{"compound": "TiNb₂Ru", "space_group": "F-43m", "system": "at 9 GPa", "method": "N12", "volume [Å³/atom]": 15.2}
{"compound": "Mo₂PtCo", "space_group": "Pmm2", "method": "r²SCAN", "formation energy [eV/atom]": -0.06}
{"compound": "KPbIrH₆", "space_group": "F-43m", "method": "LDA", "formation energy [eV/atom]": -0.28}
{"compound": "ZrAuCu₄", "space_group": "P6/mmm", "method": "PBEsol", "volume [Å³/atom]": 14.2}
{"compound": "cubic perovskite strontium metasilicate", "system": "+3% [110] uniaxial strain", "method": "MACE-MPA-0+D3(BJ) (machine-learned potential)", "energy relative to the unstrained cell [meV/atom]": 10.13, "uniaxial stress, positive in tension [GPa]": 10.58}
{"compound": "NaAgYInI₆", "space_group": "R3", "method": "PET-OMat-S (machine-learned potential)", "formation energy [eV/atom]": -1.07}
{"compound": "Sr₂AgAuCo₂Si₄", "space_group": "C222", "method": "r²SCAN", "lowest optical phonon at the zone centre (negative if imaginary) [cm⁻¹]": 83.08}
{"compound": "Rb2PdSSe", "space_group": "Imm2", "method": "r2SCAN0", "computed band gap [eV]": 2.95}
{"compound": "ordered ScAl₀.₂₅Ga₀.₇₅", "space_group": "Cm", "method": "r²SCAN", "volume [Å³/atom]": 19.7}
{"compound": "LaSc₂NO₂", "space_group": "P-3m1", "method": "r²SCAN", "lattice constant a [Å]": 3.238, "lattice constant c [Å]": 8.526, "density [g/cm³]": 5.895, "mean distance to the nearest neighbour [Å]": 2.274}
{"compound": "Lu₄SnC₂As", "space_group": "P-6m2", "method": "BEEF-vdW", "formation energy [eV/atom]": -0.69}
{"compound": "MgCu", "space_group": "P4/mmm", "method": "r²SCAN", "computed band gap [eV]": 0.00}
{"compound": "ScLuO3", "space_group": "P-6m2", "method": "r²SCAN", "hole mass (harmonic mean over directions) [m_e]": 1.998}
{"compound": "Zr2SnN", "space_group": "P63/mmc", "method": "r²SCAN", "resistivity from phonons at 300 K (in the basal plane) [μΩ cm]": 15.73, "resistivity from phonons at 300 K (along c) [μΩ cm]": 48.17, "electron-phonon coupling constant λ": 0.530, "electrons' mean free path at 300 K [nm]": 6.323}
{"compound": "SrCa2As2", "space_group": "P-3m1", "method": "r2SCAN+SOC", "formation energy [eV/atom]": -1.41}
{"compound": "TlTeH", "space_group": "P-1", "system": "+0.8% equibiaxial strain in (100)", "method": "B3LYP", "remark": "doubtful: the step to a band edge, which was taken from another method's bands, may not hold here", "computed band gap [eV]": 0.73}
{"compound": "Ga₂Al₂PSb₃", "space_group": "Pmm2", "system": "in the Ga₂Al₂PAs₃ lattice", "method": "AM05", "remark": "doubtful: the gap is so narrow that the bands may be crossed or inverted", "computed smallest direct gap [eV]": 0.180}
{"compound": "ZrTaNbSi₆", "space_group": "P2", "method": "PET-OMAD-S (machine-learned potential)", "shear modulus (Hill average) [GPa]": 108.3, "Young's modulus (Hill average) [GPa]": 262.9, "Poisson's ratio (Hill average)": 0.214, "longitudinal speed of sound in a polycrystal [km/s]": 6.716, "transverse speed of sound in a polycrystal [km/s]": 4.052, "elastic Debye temperature [K]": 541.7}
{"compound": "RbLiCdO₂", "space_group": "C2/m", "system": "+2% equibiaxial strain in (001)", "method": "MACE-MPA-0 (machine-learned potential)", "volume [Å³/atom]": 17.6}
{"compound": "Ba₂Nb₂O₇", "space_group": "C2/m", "method": "PBEsol", "bulk modulus [GPa]": 53}
{"compound": "BaMoPO₆", "space_group": "P312", "method": "r²SCAN", "remark": "not the ground state; without LO-TO splitting", "highest zone-center phonon frequency [cm-1]": 790}
{"compound": "Zr₂Co", "space_group": "I4/mcm", "lab value": "volume = 18.62 Å³/atom (diffraction)", "method": "r²SCAN", "volume [Å³/atom]": 18.4}
{"compound": "CaAg₅Si", "space_group": "P4/mmm", "method": "PBEsol", "volume [Å³/atom]": 18.8}
{"compound": "Ga3AlPAs3", "space_group": "Pmm2", "system": "+1.5% biaxial strain in the (001) plane", "method": "r²SCAN", "energy relative to the unstrained cell [meV/atom]": 3.893, "mean in-plane stress, positive in tension [GPa]": 1.843}